DFT results

- rock-salt PbTe, under 1.5 GPa: LDA volume per atom 31.1 Å³ per atom; vs observed: PbTe (Fm-3m) at ambient pressure: volume 33.73 Å³/atom (diffraction)